Calculated properties

Experiment gives LaTaON2 (monoclinic perovskite, C2/m) a band gap of 1.95 eV (powder, UV-vis diffuse reflectance). According to GW (G0W0 from r2SCAN), LaTaON2 [Fmmm] has a calculated band gap Eg of 1.59 eV.
According to HSE, TbNaCs2Br6 elpasolite (remark: 4f levels left out) has a calculated band gap Eg of 5.49 eV.